Calculated properties

C$_8$H$_{12}$O$_4$ (P$\bar{1}$, #2), P = 2 GPa
functional: PET-OMat-S+D3(BJ) (machine-learned potential)
average volume per atom: 7.3 Å³/atom
measured: C8H12O4 (P-1) at ambient pressure: volume 8.83 Å³/atom (296 K, diffraction)

InZnVF$_6$ (P312, #149), ↑↓↑↓ spin stacking of (0001) planes
functional: DFT-r2SCAN
largest on-site spin moment: 1.904 μ_B
energy relative to the ferromagnetically initialized configuration: 7.46 meV per V atom

AlBiO$_3$ (C2/m, #12), biaxially strained by +2% in the (001) plane
functional: DFT-HSE06
calculated electronic band gap: 3.58 eV

EuAgSF (P4/nmm, #129)
functional: SevenNet-0 (machine-learned potential)
formation energy from the elements: -1.98 eV atom⁻¹